First-principles data

DSH predicts that BeHg3S4 (P-43m) (P = 0.5 GPa) has a calculated band gap of 1.43 eV.

GGA-PBEsol predicts that Ta7W5 (Cmmm) has a calculated band gap of 0.00 eV.

HSE06+D3 predicts that C18H10Cl2O2S2 (P-1) (under uniaxial strain of -1.5% in the [100] direction) has a calculated band gap of 2.04 eV. In experiments on unstrained C18H10Cl2O2S2 (P-1), the optical gap is 2.08 eV (295 K, optical spectroscopy).

HSE predicts that CaNi2Pd2Pb6 (Amm2) has a calculated band gap of 0.00 eV.

HSE predicts that Ge2H12Ga2N2 (P21/c) has a calculated band gap of 4.65 eV.

B3LYP gives Sr2GeS4 (P21/m) a calculated band gap of 3.87 eV.

PBEsol+DMFT gives SrRhCuGe2 (I-4m2) a calculated band gap of 0.00 eV.

HSE predicts that ZrTa2Ti3Sn3 (Amm2) has a calculated band gap of 0.00 eV.

HSE03 predicts that Hf4PdPtNi2Si4 (Pm) has a calculated band gap of 0.74 eV.

LDA predicts that Ta2TiMoSi4 (Pmm2) (under uniaxial strain of +0.5% in the [010] direction) has a calculated band gap of 0.00 eV.

PBEsol0 predicts that Fe7Pb7F34 (C2/m) (remark: not the ground state) has a calculated band gap of 2.11 eV.

GGA-PBEsol predicts that Mn2IrCo2PdGa2 (P4mm) has a calculated band gap of 0.00 eV.